Simulation summary

Formula & Symmetry & Functional & Shear modulus [GPa] & Young's modulus [GPa] & measured \\
\hline
monoclinic K$_{2}$ReBr$_{6}$ & #14 & r2SCAN+rVV10 & 7 & 17 & - \\
CsLiZn$_{2}$Br$_{6}$ & #140 & r2SCAN+rVV10 & 4.5 & 12 & - \\
TaGeAs & #129 & r2SCAN meta-GGA & 106.5 & 261 & - \\
Tl$_{2}$MnCr$_{2}$O$_{6}$ & #15 & r2SCAN+rVV10 & 30 & 72 & - \\
Mo$_{5}$O$_{14}$Cl$_{2}$ & #8 & r2SCAN+rVV10 & 32 & 75 & - \\
LuSbO$_{4}$ & #2 & r2SCAN meta-GGA & 75 & 195 & - \\
A15 Nb$_{3}$Os & #223 & r2SCAN meta-GGA & 94 & 248 & - \\
Tl$_{4}$HgTe$_{3}$ & #45 & r2SCAN+rVV10 & 11 & 28 & - \\
Mo2ZnN & P-3m1 & r2SCAN meta-GGA & 71 & 192 & - \\
Na$_{2}$SnF$_{6}$ & #136 & r2SCAN meta-GGA & 18 & 47 & - \\
In4Se3 & Pnnm & r2SCAN+rVV10 & 18 & 47 & Young's modulus = 47 GPa (ultrasonic pulse-echo) \\
rock-salt PrN & Fm-3m & DFT (PBE) & 91 & 223 & - \\
YbMgSi & P-62m & r2SCAN meta-GGA & 50.2 & 117 & - \\
CrCoB & #62 & r2SCAN meta-GGA & 155 & 377 & - \\
CsAlTe2 & C2/c & r2SCAN+rVV10 & 6 & 17 & - \\
Pr$_{4}$Be$_{3}$Si$_{3}$B$_{6}$ & #38 & DFT (PBE) & 93 & 217 & - \\